Simulation summary

Mn3FeIr12 (Im-3m, No. 229) | LDA | calculated band gap: 0.00 eV
Y2Pd2Au (P4/mbm, No. 127), (100) surface plane, film 14.8 angstroms in thickness | PBEsol | calculated band gap: 0.00 eV
SrYLuF8 (C2) | HSE06 | calculated band gap: 9.36 eV
Sr3TaNbO8 (R3m, No. 160) | HSE06 | calculated band gap: 5.80 eV
Sr3AgIn (Cmcm, No. 63), (001) surface plane, film 8.5 angstroms in thickness | GAM | calculated band gap: 0.00 eV
LiO (P-6m2, No. 187), (11-20) surface plane, film 4.7 angstroms in thickness | HSE12 | calculated band gap: 3.92 eV; vs measured: bulk LiO (P63/mmc): optical gap 3.0 eV (powder, 295 K, UV/Vis diffuse reflectance)
TiCl2 (R3m, No. 160), two-dimensional crystal, 1-layer-thick film | r2SCAN+D3(BJ) | calculated band gap: 1.04 eV
PuOF (P4/nmm, No. 129) | PBEsol+U | calculated band gap: 1.57 eV
Y2Pt6Al (C2/m) | optB88-vdW | calculated band gap: 0.00 eV
Cs4BeP2 (R-3m, No. 166), (11-20) surface plane, film 6.0 angstroms in thickness | r2SCAN | calculated band gap: 0.78 eV
TiSi2C3 (Imm2), (100) surface, 9.4 Å film | HSE03 | calculated band gap: 1.43 eV
Ba2NiF6 (P-3m1, No. 164) | HSE06 | calculated band gap: 6.46 eV
Mn2Rh2CoIrSi2 (P-4m2, No. 115) | r2SCAN | calculated band gap: 0.00 eV
Y2Pt2Bi (P4/mbm, No. 127), (100) surface plane, film 15.8 angstroms in thickness | LDA | calculated band gap: 0.00 eV
Zr5Cu2In (I4/mmm) | vdW-DF2 | calculated band gap: 0.00 eV
Co4Pt3Ni (Immm, No. 71) | HISS | calculated band gap: 0.00 eV
Pt4Au (I4/m), (100) surface, 9.4 Å film | HSE06 | calculated band gap: 0.00 eV
SrCaNF (R3m, No. 160), (11-20) surface plane, film 9.0 angstroms in thickness | sX-LDA | calculated band gap: 0.95 eV
MnCo3B2 (Fmm2), (110) surface, 7.2 Å film | HSE03 | calculated band gap: 0.00 eV
ZrSeHI (R3m), sheet, 2 layers | r2SCAN+D3(BJ) | calculated band gap: 0.50 eV
YZn3, (001) film, about 10 Å thick | TM | calculated band gap: 0.00 eV
ScHfCuGa (F-43m, No. 216), (110) surface plane, film 6.9 angstroms in thickness | HSE06 | calculated band gap: 0.00 eV
PdNb2Se6 (C2/m, No. 12) | HSE06 | calculated band gap: 0.00 eV
MoPt4 (I4/m, No. 87), (100) surface plane, film 12.4 angstroms in thickness | HISS | calculated band gap: 0.00 eV
orthorhombic PtSi (Pnma), (110) surface, 4.5 Å film | PBEsol | calculated band gap: 0.00 eV; vs measured: bulk PtSi (B31, Pnma): band gap 0 eV (a metal, no gap)
YFeF6 (Fm-3m, No. 225), (110) surface plane, film 8.7 angstroms in thickness | HISS | calculated band gap: 2.31 eV
SnCd3Se4 (I-42m) | HSE06 | calculated band gap: 1.61 eV
Ti4Ga5Sn (P4/m, No. 83), (110) surface plane, film 13.4 angstroms in thickness | HSE06 | calculated band gap: 0.00 eV
CdBr2 (R-3m, No. 166), two-dimensional crystal, 4L | HSE06+D3 | calculated band gap: 4.19 eV
LiMgLa2Rh2Si4 (C222, No. 21) | MS-PBEl | calculated band gap: 0.00 eV
YSc2Pd4Zn (R-3m, No. 166), (11-20) surface plane, film 4.6 angstroms in thickness | HSE06 | calculated band gap: 0.00 eV
CaOCl (C2/m, No. 12), two-dimensional crystal, 3L | HSE06+D3 | calculated band gap: 5.17 eV